First-principles data

Q: What does HSE06 give for ZrTi3N4 (Pmmm) (remark: doubtful: it includes the strain energy of another functional's geometry)?
A: The E_form is -1.8 eV per atom.

Task: estimate the HSE06 result for CaAg4Zn2 (I4/mmm).
Answer: lowest Γ-point phonon frequency excluding acoustic modes (imaginary reported as negative) 50.91 cm-1

Task: estimate the LDA result for α-TiPd (-1.2% biaxial strain in the (100) plane) (remark: without LO-TO splitting).
Answer: highest-frequency Γ mode without LO–TO splitting 257 cm-1

Task: estimate the HSE06 result for AlPtNiZn (I-4m2).
Answer: computed band gap 0.0 eV

Q: What does r2SCAN+D3(BJ) give for ZrSn2S6 (R-3)?
A: The hole effective mass (harmonic mean over directions) is 0.731 m_0.

Task: estimate the PET-OMAD-S (machine-learned potential) result for rhombohedral Al4C3 (R-3m) (+1.2% uniaxial strain along [11-20]).
Answer: energy relative to the unstrained structure 1.268 meV per atom and σ_uniaxial (tensile > 0) 2.928 GPa

Q: What does r2SCAN give for ZrGeO4 (I41/a) (+1.5% biaxial strain in the (001) plane)?
A: The cell volume per atom is 11 Å³/atom.
Experiment gives unstrained ZrGeO4 (I41/a) a volume of 10.41 Å³/atom (diffraction).

Q: What does r2SCAN give for W3Mn (Cmmm)?
A: The cell volume per atom is 15 Å³/atom.

Task: estimate the r2SCAN+D3(BJ) result for CuAgAl2C2O2Cl8 (P1) (+1.5% uniaxial strain along [010], other dimensions held) (remark: without LO-TO splitting).
Answer: highest-frequency Γ mode without LO–TO splitting 2199 cm-1

Task: estimate the rSCAN result for Tl2In3P3S3 (Pm) (remark: doubtful: it includes the strain energy of another functional's geometry).
Answer: mixing energy relative to In5P3S3 and Tl5P3S3 in the Pmm2 structure 6.400 meV per atom

Task: estimate the LDA result for HgZn3S3Se (P3m1).
Answer: computed band gap 0.7 eV

Task: estimate the PBEsol result for Mg2Zn2S3Se (R3m).
Answer: lowest Γ-point phonon frequency excluding acoustic modes (imaginary reported as negative) 49.21 cm-1, isotropic average of the lattice thermal conductivity tensor at 300 K 10.49 W/m·K, phonon thermal conductivity perpendicular to the c-axis at 300 K 12.75 W/m·K and κ_l,avg (300 K, no isotope scattering) 10.88 W/m·K

Task: estimate the PET-MAD-S 1.6 (machine-learned potential) result for Ti2W5 (R-3m).
Answer: lowest Γ-point phonon frequency excluding acoustic modes (imaginary reported as negative) 111.5 cm-1

Task: estimate the SevenNet-l3i5 (machine-learned potential) result for Nb2SiSb3 (P-4m2).
Answer: cell volume per atom 20 Å³/atom

Task: estimate the r2SCAN result for NbOsP (F-43m).
Answer: E_form -0.5 eV per atom

Q: What does LDA give for La2PtPdP2 (P-6m2) (-2% biaxial strain in the (0001) plane) (remark: doubtful)?
A: The energy relative to the unstrained structure is 14.53 meV per atom.